Computed values

Compound; Symmetry; System; Functional; Remark; Result; experiment
CdMn2Si; No. 123; (110) facet, 3.9 Å thick film; DFT-PBEsol; -; E_surf 1.55 J/m^2; -
Al2NP; No. 156; (11-20) facet, 3.5 Å thick film; DFT-PBE; doubtful: it includes the strain energy of another functional's geometry; E_surf 0.37 J/m^2; -
AlN; -; (110) film, about 11 Å thick; DFT-PBE; -; ionisation energy 5.64 eV; -
AlIn2Sb3; No. 119; (100) facet, 4.5 Å thick film; DFT-PBEsol; -; electron affinity χ 3.83 eV; -
YScInN3; P3m1; neutral Sc vacancy (site 2 of 2), 36-atom cell; DFT-PBEsol; doubtful: the moment doesn't fit the electron count, so bands are partly filled on this k-mesh; "computed maximum gap around the Fermi energy 1.640 eV; computed E_gap (HOMO-LUMO) 0.000 eV"; -
Si2CO2; No. 119; atomically thin sheet, layer count 2; DFT (LDA); -; electron affinity χ 4.92 eV; -
wurtzite GaN; P63mc; O substituting for N, 1 in 18; DFT (LDA); -; "computed maximum gap around the Fermi energy 1.774 eV; computed E_gap (HOMO-LUMO) 0.000 eV"; undoped GaN (P63mc): band gap 3.4 eV (bulk)
tetradymite-type Bi2Se2Te; -; atomically thin sheet, thickness 1 layer; PBEsol+D3; -; electron affinity χ 4.83 eV; -
Hg2SSe; No. 156; -; DFT (LDA); doubtful: it includes the strain energy of another functional's geometry; formation energy per atom -0.20 eV/atom; -
NbTaLiNaO6; No. 146; -; SevenNet-0 (machine-learned potential); -; formation energy per atom -2.58 eV/atom; -
Zn6SSe3Te2; No. 156; neutral tellurium vacancy (site 1 of 2), 36-atom host supercell, chemical potentials taken from the elemental phases; MACE-MPA-0+D3(BJ) (machine-learned potential); -; ΔEf 2.74 eV; -
ZnK4PAs; No. 160; neutral zinc vacancy, 28-atom host supercell; DFT (r2SCAN); -; "average nearest-neighbor outward relaxation at the defect site -0.974 Å; largest displacement of a host atom 1.673 Å"; -
GaBP2; No. 156; (11-20) facet, 3.5 Å thick film; DFT-PBE; -; E_surf 0.37 J/m^2; -
Bi3SbSeTe5; No. 8; -; HSE06+D3(BJ); -; computed Eg 0.90 eV; -
trigonal NbLiO3; -; (11-20) facet, 10.3 Å thick film; DFT (r2SCAN); -; "mean distance to the closest neighbouring atom 1.876 Å; film thickness (nucleus to nucleus) 9.603 Å; shortest interatomic contact 1.762 Å"; -
MoTaS4; No. 187; neutral molybdenum-on-sulfur antisite (next to 3 Mo), 24-atom host supercell; rev-vdW-DF2; -; N(E) within ~0.4 eV of EF 0.417 states/eV per atom; -
In6N5P; No. 156; -; GFN1-xTB (tight binding); -; "isotropic shear modulus μ (Hill approximation) 23.89 GPa; polycrystalline Young's modulus (Hill) 64.40 GPa; C11 103.6 GPa; C12 51.94 GPa; C13 50.61 GPa; C33 124.2 GPa"; -
orthorhombic WP2; -; -; DFT (r2SCAN); -; formation energy per atom -0.41 eV/atom; -
TiTaSi2; No. 65; (010) facet, 11.4 Å thick film; DFT-PBE; -; E_surf 1.29 J/m^2; -
Cu2CsI3; No. 63; -; DFT-PBE; -; "lattice constant a 10.20 Å; length of lattice vector b 13.73 Å; unit-cell parameter c 6.424 Å"; a = 10.505, b = 13.147, c = 6.072 Å (diffraction, on the paper's own axes)
Lu2S3; No. 167; -; MACE-MPA-0+D3(BJ) (machine-learned potential); -; formation energy per atom -2.21 eV/atom; -
HgPt3; No. 221; -; r²SCAN+rVV10; -; computed Eg 0.00 eV; -
LiAlO2; P41212; (001) surface, 11.0 Å film; DFT-PBEsol; -; "mean distance to the closest neighbouring atom 1.772 Å; film thickness (nucleus to nucleus) 9.602 Å; shortest interatomic contact 1.671 Å"; -
zinc-blende InSb; -; (110) facet, 4.6 Å thick film; rev-vdW-DF2; -; electron affinity χ 3.95 eV; electron affinity 4.59 eV (single crystal, (110) face, photoelectric threshold minus gap)